| Compound | Symmetry | System | Method | Remark | Result | measured |
|---|---|---|---|---|---|---|
| rock-salt BaS | Fm$\bar{3}$m | P = 2 GPa | revTPSS | - | theoretical smallest direct gap 2.264 eV | BaS (NaCl structure, Fm-3m) at ambient pressure: smallest direct gap 3.94 eV (2 K, at X) |
| Be$_{3}$MnAu$_{3}$Cd | R3 | - | DFT (PBE) | doubtful: it includes the strain energy of another functional's geometry | energy of formation 0.04 eV/atom | - |
| Ga$_{4}$TeSe$_{3}$ | P3m1 | +1% strain applied along the [0001] axis | PBE+D3(BJ) | without LO-TO splitting | top optical phonon 296 cm-1 | - |
| AuLi$_{2}$AsTe$_{4}$ | P$\bar{4}$2m | -0.8% (110) biaxial strain | DFT (PBEsol) | - | density of states within about 0.2 eV of the Fermi level 0.378 states/eV per atom; energy relative to the unstrained cell 0.421 meV/atom; mean in-plane stress, positive in tension -0.252 GPa | - |
| LuSe | P6$_{3}$/mmc | - | r2SCAN meta-GGA | doubtful: it includes the strain energy of another functional's geometry | energy relative to the rocksalt structure 42.66 meV/atom | - |
| Ti$_{2}$NbVN$_{4}$ | C2/m | - | DFT (PBEsol) | - | energy of formation -1.58 eV/atom | - |
| Ge2HfZrO6 | I4mm | at 6 GPa | r2SCAN meta-GGA | - | lattice constant a 5.594 Å; lattice constant c 8.436 Å; density 6.429 g/cm³; mean distance to the nearest neighbour 2.029 Å; mean distance from the Zr site to its 6 nearest neighbours 2.079 Å | - |
| ZrPdPb$_{2}$ | P4/nmm | - | DFT (PBEsol) | - | volume 21.9 Å³/atom | - |
| RuNbO4 | Cmmm | - | DFT (PBEsol) | - | density of states within about 0.2 eV of the Fermi level 0.686 states/eV per atom; spin polarisation near the Fermi level -14.52 %; largest spin moment on one atom 0.195 μB | - |
| IrAl | P3m1 | -1% biaxial strain in the (0001) plane | MACE-MPA-0 (machine-learned potential) | - | volume 14.3 Å³/atom | - |
| RhPd$_{6}$Ni$_{2}$Cu$_{19}$ | P4mm | - | DFT (PBE) | - | volume 12.8 Å³/atom | - |
| SiGe | P3m1 | +1% biaxial strain in the (0001) plane | MACE-MPA-0 (machine-learned potential) | - | volume 22.1 Å³/atom | - |
| Zr4C3N | Pm-3m | - | PET-MAD-S 1.6 (machine-learned potential) | - | energy of formation -1.33 eV/atom | - |
| AgCuAl | P3m1 | - | EAM (force field) | without LO-TO splitting | top optical phonon 260 cm-1 | - |
| CdZnSeTe | R3m | - | Stillinger-Weber (force field) | - | lowest optical phonon at the zone centre (negative if imaginary) 69.07 cm⁻¹ | - |
| Fe2CoNi | R-3m | - | DFT-LDA | doubtful: it includes the strain energy of another functional's geometry | energy of formation 0.07 eV/atom | - |
| body-centered cubic Nb | - | - | GFN1-xTB (tight binding) | - | shear modulus (Hill average) 35.95 GPa; Young's modulus (Hill average) 96.21 GPa; elastic constant C11 140.8 GPa; elastic constant C12 78.08 GPa; elastic constant C44 39.40 GPa; Poisson's ratio (Hill average) 0.338 | shear modulus 39 GPa (bcc), Young's modulus 105 GPa (293 K, isotropic aggregate), C11 247 GPa (single crystal, 300 K), C12 135 GPa (single crystal, 300 K), C44 28.73 GPa (bcc, single crystal, 300 K, adiabatic), Poisson's ratio 0.3951 (cubic, 298 K) |
| SnSi7 | Amm2 | - | PET-OMat-S (machine-learned potential) | - | elastic Debye temperature 483.2 K | - |
| Pt3PdGeSi3 | Pm | +1% uniaxial strain along [100] | DFT (PBE) | - | density of states within about 0.2 eV of the Fermi level 0.235 states/eV per atom | - |
| HfSnS$_{3}$O | Cm | +3.6% strain applied along the [010] axis | DFT (PBEsol) | doubtful: the gap is so narrow that the bands may be inverted | hole mass (harmonic mean over directions) 1.004 m_e | - |
| shandite Ni$_{3}$Sn$_{2}$S$_{2}$ | - | - | DFT (PBE) | - | density 6.736 g/cm³; mean distance to the nearest neighbour 2.346 Å; lattice constant a 5.555 Å; lattice constant c 13.22 Å; mean distance from the Sn site to its first shell of neighbours 2.776 Å | density 6.97 g/cm³ (rhombohedral, calculated from X-ray cell), a = 5.468, c = 13.192 Å (shandite, rhombohedral, 293 K, hexagonal setting, powder XRD) |
| Bi$_{3}$SbTe$_{6}$ | - | ultrathin sheet | DFT (PBEsol) | - | electron affinity 4.45 eV | - |
| TaNbO$_{5}$ | Pmn2$_{1}$ | - | DFT (PBE) | - | energy of formation -2.78 eV/atom | - |
| SrTiO3 | P4mm | +1.6% biaxial strain in the (001) plane, other dimensions held | DFT (PBEsol) | - | mean electron mass 0.57 m_e | SrTiO3 (Pm-3m): electron mass 1.8 mₑ (roughly, a density-of-states mass, at light doping, below 9 K, from the electronic specific heat, on Nb-doped single crystals) |
| CuPt-ordered InGaAs2 | R3m | - | MACE-MPA-0 (machine-learned potential) | - | lowest optical phonon at the zone centre (negative if imaginary) 48.73 cm⁻¹ | - |
| Pb$_{2}$ZrTiO$_{6}$ | P2$_{1}$/c | - | DFT (PBE) | - | hole mass (harmonic mean over directions) 0.586 m_e | - |
| RbLuAsI | R3m | - | DFT (PBE) | doubtful: it includes the strain energy of another functional's geometry | energy of formation -1.13 eV/atom | - |
| PbSeO$_{3}$ | - | ultrathin sheet, in-plane strain: -1.5%, biaxial | r2SCAN+SOC | - | ionization energy 6.24 eV | - |
| RuCo$_{3}$PdSi$_{10}$ | Imm2 | - | MACE-MPA-0 (machine-learned potential) | - | volume 14.0 Å³/atom | - |
| Sn$_{2}$Sc$_{2}$SeTe$_{4}$ | Cm | - | DFT (PBEsol) | - | mean distance from the Sc site to its 6 nearest neighbours 2.914 Å | - |
| AlCoNi | P3m1 | - | revTPSS | - | density of states within about 0.2 eV of the Fermi level 1.000 states/eV per atom; mean Fermi velocity 2.824 10⁵ m/s; spin polarisation near the Fermi level -59.02 %; largest spin moment on one atom 1.323 μB | - |
| CaBiO$_{3}$ | P2$_{1}$/c | - | MS2 | - | theoretical smallest direct gap 1.443 eV | - |